compound & space group & theory & atomic volume [Å3/atom] & expt. \\
\hline
rutile (titanium(IV) oxide) & - & PET-MAD-S 1.6+D3(BJ) (machine-learned potential) & 10.3 & volume = 10.40 Å³/atom (diffraction) \\
CaLa₂Ag₂Al₇ & No. 160 & PBEsol & 20.4 & - \\
Li₂Cu₂In₈As₃PS₈ & No. 6 & PET-OMat-S (machine-learned potential) & 24.5 & - \\
Cs3Rb2CuSb2 & R-3m & BLYP & 46.5 & - \\
TiCu₂ & No. 191 & r²SCAN+D3(BJ)-ATM & 12.8 & - \\
NbW3Co8 & P-4m2 & HSE06 & 12.9 & - \\
CsKLi2Cd2O4 & Cm & PBEsol & 16.2 & - \\
lacunar spinel Ti₄GaS₈ & - & r²SCAN & 19.1 & - \\